Task: estimate the DFT-PBEsol result for chalcopyrite CuAlSe2 in I-42d (+0.5% uniaxial strain along [001]).
Answer: reciprocal of the direction-averaged inverse hole effective mass 0.321 m_0, energy difference ΔE with respect to the unstrained lattice 0.077 meV per atom and applied uniaxial stress (σ > 0 for tension) 0.254 GPa

Task: estimate the vdW-DF-cx result for Co4Ru5 in I4/mmm, no. 139.
Answer: density of electronic states g(E) within roughly 0.2 eV on either side of the Fermi level 1.236 states/eV per atom

Task: estimate the AM05 result for BaLa2Pt in R-3m, no. 166.
Answer: atomic volume 39 A^3/atom

Q: What does HSE06+D3(BJ) give for C22H12O2 in P1, no. 1?
A: The electron band mass is 1.48 m_0.

Q: What does DFT-r2SCAN give for CaSbO3 in C2/m, no. 12?
A: The electron band mass is 0.43 m_0.

Task: estimate the DFT-PBEsol result for Co3PdNi4 in C2/m (-2% biaxial strain in the (100) plane).
Answer: net spin moment 1.0 Bohr magnetons per atom

Task: estimate the DFT-HSE06 result for Cd2Hg2SSe3 in P3m1, no. 156.
Answer: calculated lowest direct bandgap 0.661 eV

Task: estimate the DFT-HSE06 result for Mg4HgPbSe4Te2 in Cm, no. 8 (ε_biax = +3% in the (010) plane, all other strains zero).
Answer: mean NN distance 2.700 Å, shortest Te–X distance (X in the first shell) 2.822 Å and distance from tellurium to the furthest atom in its first coordination sphere 3.179 Å

Q: What does DFT-HSE06 give for Ir7Al in I4/mmm, no. 139?
A: The density of electronic states g(E) within roughly 0.2 eV on either side of the Fermi level is 0.527 states/eV per atom.

Q: What does DFT-r2SCAN give for MoMnIrGe in F-43m, no. 216 (-2% uniaxial deformation along [001]) (remark: doubtful)?
A: The calculated band gap E_g is 0.0 eV.

Q: What does DFT-HSE06 give for AgAlS2 in Pna21 (-1.5% uniaxial strain along [001]) (remark: doubtful)?
A: The reciprocal of the direction-averaged inverse hole effective mass is 1.361 m_0.

Task: estimate the DFT-r2SCAN result for YRu2Zn3 in P6/mmm, no. 191.
Answer: atomic volume 16 A^3/atom

Q: What does DFT-HSE06 give for WPd4 in I4/m (remark: doubtful: it includes the strain energy of another functional's geometry)?
A: The E_f is -0.1 eV/atom.

Task: estimate the DFT-r2SCAN result for In3Al4AsBi6 in R3m (+1.6% uniaxial strain along [0001], other dimensions held).
Answer: mean NN distance 2.776 Å, shortest Al–X distance (X in the first shell) 2.775 Å and distance from aluminum to the furthest atom in its first coordination sphere 2.789 Å

Task: estimate the DFT-HSE06 result for PbBeZn2S4 in P3m1, no. 156.
Answer: E_f -0.7 eV/atom

Task: estimate the LAK result for Pb3SnO in Pm-3m, no. 221.
Answer: density of electronic states g(E) within roughly 0.2 eV on either side of the Fermi level 0.207 states/eV per atom

Task: estimate the PET-OMat-S (machine-learned potential) result for TaNiPd in Pmmn (remark: without LO-TO splitting).
Answer: highest Γ-point phonon frequency 247 cm^-1

Q: What does DFT-PBEsol give for BaLi4Sb2 in R-3m, no. 166?
A: The atomic volume is 24 A^3/atom.

Q: What does DFT-HSE06 give for Ta4IrMg3 in Pmmm, no. 47?
A: The E_f is 0.1 eV/atom.

Task: estimate the OFR2 result for HfIrNi in Cmcm, no. 63.
Answer: atomic volume 15 A^3/atom

Task: estimate the DFT-r2SCAN result for Sn3Ge5 in R3m, no. 160.
Answer: density of electronic states g(E) within roughly 0.2 eV on either side of the Fermi level 0.089 states/eV per atom

Q: What does PBEsol+DMFT give for ScWCo in Imma, no. 74?
A: The maximum long-time d-shell magnetic moment in the paramagnetic phase is 0.135 μB, the maximum instantaneous local moment of a d shell is 1.461 μB and the QP mass enhancement is 1.143.

Q: What does DFT-HSE06 give for V3Cr5 in Im-3m?
A: The density of electronic states g(E) within roughly 0.2 eV on either side of the Fermi level is 0.385 states/eV per atom.

Task: estimate the PET-OMat-S (machine-learned potential) result for Mg8SSe7 in P3m1, no. 156 (ε_biax = -4.5% in the (0001) plane, all other strains zero).
Answer: energy difference ΔE with respect to the unstrained lattice 39.07 meV per atom and average in-plane stress (tensile positive) -5.726 GPa

Task: estimate the DFT-PBEsol result for V3Mo3Sn2 in R-3, no. 148.
Answer: E_f -0.1 eV/atom

Q: What does PBEsol+SOC give for Ni5Mn3 in I4/mmm, no. 139?
A: The net spin moment is 1.6 Bohr magnetons per atom.

Task: estimate the rev-vdW-DF2 result for GaBP2 in Aem2.
Answer: E_f 0.1 eV/atom

Task: estimate the SevenNet-0 (machine-learned potential) result for Zr5Mn4Ru in P4/mmm, no. 123 (remark: without LO-TO splitting).
Answer: highest Γ-point phonon frequency 219 cm^-1

Task: estimate the DFT-PBEsol result for a two-dimensional crystal of TaS2.
Answer: density of electronic states g(E) within roughly 0.2 eV on either side of the Fermi level 0.509 states/eV per atom

Task: estimate the BEEF-vdW result for TaTe2 in P63/mmc, no. 194.
Answer: atomic volume 28 A^3/atom
In the lab, TaTe2 (C2/m) shows a volume of 26.32 Å³/atom (diffraction).

Q: What does HSE03 give for LiSeAsO in Cm?
A: The calculated band gap E_g is 1.2 eV.

Task: estimate the DFT (LDA) result for TiS3 in P21/m, no. 11 (remark: doubtful: the gap is so narrow that the bands may be crossed or inverted).
Answer: calculated band gap E_g 0.1 eV
In the lab, TiS3 (P21/m) shows a band gap of 0.9 eV (77 K, photocurrent spectroscopy).